## Pd2Sb (space group Cmc21)
r2SCAN+rVV10 results
bulk modulus: 146 GPa

## P4O7S (space group P-1)
r2SCAN+rVV10 results
bulk modulus: 12 GPa

## Cu2InS3 (space group Fdd2)
r2SCAN meta-GGA results
bulk modulus: 78 GPa

## Ta4MoMn (space group P4/mmm)
r2SCAN meta-GGA results
bulk modulus: 229 GPa

## BaAl2Te4 (space group P4/nbm)
r2SCAN+rVV10 results
bulk modulus: 26 GPa

## Sm3Ni3Sb4 (space group I-43d)
r2SCAN meta-GGA results
bulk modulus: 84 GPa

## Ti4V2Ge5 (space group Ibam)
r2SCAN meta-GGA results
bulk modulus: 154 GPa

## UNi (space group I213)
r2SCAN meta-GGA results
bulk modulus: 184 GPa

## Ba2Ir3O8 (space group C2/m)
r2SCAN+rVV10 results
bulk modulus: 125 GPa

## Nb7Te6 (space group P-1)
r2SCAN meta-GGA results
bulk modulus: 50 GPa

## Cu16Zn7CrSn8Se24S8 (space group P1)
r2SCAN meta-GGA results
bulk modulus: 66 GPa

## matlockite-type barium fluorochloride (space group P4/nmm)
r2SCAN meta-GGA results
bulk modulus: 47 GPa
experiment: bulk modulus = 44 GPa (single crystal, 298 K, ultrasonic pulse echo and Brillouin scattering)

## TiNbFe4 (space group P-3m1)
DFT (PBEsol) results
bulk modulus: 225 GPa

## Li10Mg4O9 (space group P42/nmc)
r2SCAN meta-GGA results
bulk modulus: 99 GPa

## Ba2ZrO3 (space group Immm)
r2SCAN+rVV10 results
bulk modulus: 87 GPa

## Y2InGe2 (space group P4/mbm)
r2SCAN meta-GGA results
bulk modulus: 74 GPa